In the lab, BaFI (P4/nmm) shows a volume of 28.74 Å³/atom (diffraction). GGA-PBE predicts that matlockite-type BaFI (space group P4/nmm) has an atomic volume of 30 Å³/atom.
In the lab, unstrained InN (P63mc) shows a volume of 15.39 Å³/atom (diffraction). GGA-PBEsol gives indium(III) nitride (InN) (uniaxial strain ∥ [0001]: +0.5%) an atomic volume of 16 Å³/atom.
PET-OMat-S (machine-learned potential) predicts that CdZnSe2 (space group P-4m2) (at 6 GPa) has an atomic volume of 24 Å³/atom.
In experiments on BN (F-43m) at ambient pressure, the volume is 5.91 Å³/atom (diffraction). GGA-PBE gives c-boron nitride (pressure: 16 GPa) an atomic volume of 6 Å³/atom.
GGA-PBE predicts that ordered Ge0.75Si0.25 (space group #115) (+1.5% equibiaxial strain in (001)) has an atomic volume of 23 Å³/atom.
SevenNet-l3i5+D3(BJ) (machine-learned potential) gives LiNO3 (space group R-3c) an atomic volume of 10 Å³/atom.
In experiments on BaO2 (I4/mmm), the volume is 16.52 Å³/atom (diffraction). r²SCAN predicts that tetragonal barium peroxide has an atomic volume of 17 Å³/atom.
GGA-PBEsol gives NbCo2Al (space group #123) an atomic volume of 12 Å³/atom.
r²SCAN gives IrPt (space group #187) an atomic volume of 15 Å³/atom.
r²SCAN gives W2Ge3 (space group #139) an atomic volume of 15 Å³/atom.
PET-OMat-S (machine-learned potential) predicts that Nb2CN (space group #123) has an atomic volume of 11 Å³/atom.
DFT-LDA gives PbAs2O6 (space group #162) an atomic volume of 12 Å³/atom.
Measurements on unstrained NaNCO (R3m) find a volume of 13.93 Å³/atom (diffraction). PET-MAD-S 1.6 (machine-learned potential) gives NaNCO (space group #160) (+1.5% equibiaxial strain in (0001)) an atomic volume of 14 Å³/atom.
LAK gives BeTe (space group F-43m) (-1.6% biaxial strain in the (001) plane) an atomic volume of 23 Å³/atom.
PW91 predicts that B2 IrAl (space group #221) has an atomic volume of 14 Å³/atom.
r²SCAN predicts that In2AlAs2Sb (space group #119) has an atomic volume of 28 Å³/atom.